compound & space group & case & functional & remark & result & lab value \\
\hline
Re2Cr & P-3m1 & - & DFT-PBEsol & - & formation energy 0.20 eV/atom & - \\
orthorhombic ordered Zr$_{0.5}$Ti$_{0.5}$Si & Pmn2$_{1}$, No. 31 & +1% isotropic strain within the (001) plane & DFT-PBEsol & - & lattice constant a 3.739 Å; lattice constant b 6.764 Å; lattice constant c 5.113 Å; density 5.015 g/cm³; mean distance to the nearest neighbour 2.538 Å; shortest distance from Si to its first shell of neighbours 2.442 Å & - \\
PtPdNi2Si4 & Pm & -2% biaxial strain in the (010) plane & LAK & - & density of states within about 0.2 eV of the Fermi level 0.278 states/eV per atom & - \\
beta-cristobalite-like CO$_{2}$ & - & - & DFT-PBEsol & - & volume 7.6 Å³/atom & CO2 (Pa-3): volume 14.82 Å³/atom (150 K, diffraction) \\
ZnSn$_{2}$O$_{3}$ & - & sheet & DFT-PBE & - & ionization potential 5.17 eV & - \\
trigonal Zn$_{4}$Hg$_{4}$S$_{7}$Se & P3m1, No. 156 & -4.5% strain along [0001], no Poisson relaxation & PW91 & doubtful: it includes the strain energy of another functional's geometry & energy relative to the unstrained cell 16.35 meV/atom & - \\
trigonal Pt$_{2}$Pd$_{3}$Ge$_{2}$Sn$_{3}$ & P3m1, No. 156 & - & WC & doubtful: it includes the strain energy of another functional's geometry & formation energy -0.15 eV/atom & - \\
cubic perovskite ZrBaO$_{3}$ & - & -0.5% strain applied along the [111] axis & HSE06@PBE & - & calculated band gap 4.94 eV & unstrained ZrBaO3 (cubic perovskite, Pm-3m): band gap 5.3 eV \\
orthorhombic ordered Zr$_{0.5}$Ti$_{0.5}$Ge & Amm2, No. 38 & -1.5% strain applied along the [100] axis & DFT-PBE & - & density of states within about 0.2 eV of the Fermi level 0.447 states/eV per atom; energy relative to the unstrained cell 1.368 meV/atom; uniaxial stress, positive in tension -1.475 GPa & - \\
rhombohedral Cu$_{4}$PtCo$_{2}$ & R3m, No. 160 & - & MACE-MPA-0 (machine-learned potential) & - & formation energy 0.07 eV/atom & - \\
monoclinic PdTi$_{2}$ZrSi$_{4}$ & Pm, No. 6 & - & DFT-PBEsol & - & density of states within about 0.2 eV of the Fermi level 0.616 states/eV per atom & - \\
monoclinic Mo$_{3}$WSe$_{4}$Te$_{4}$ & Pm, No. 6 & +0.75% isotropic strain within the (001) plane & rev-vdW-DF2 & - & calculated band gap 0.58 eV & - \\
CuMgO2 & P4mm, no. 99 & cell parameters taken from MgSnO2 & DFT (LDA) & doubtful & density of states within about 0.4 eV of the Fermi level 0.337 states/eV per atom & - \\
tetragonal SnHf$_{2}$SiO$_{8}$ & I$\bar{4}$m2, No. 119 & +3% isotropic strain within the (100) plane & DFT (r2SCAN) & - & volume 12.4 Å³/atom & - \\
ilmenite-type ZnSiO$_{3}$ & R$\bar{3}$, No. 148 & - & DFT-PBEsol & - & volume 9.0 Å³/atom & ZnSiO3 (C2/c): volume 11.05 Å³/atom (diffraction) \\
CdPbSn & Fmmm & - & r2SCAN+rVV10 & doubtful: it includes the strain energy of another functional's geometry & formation energy 0.10 eV/atom & - \\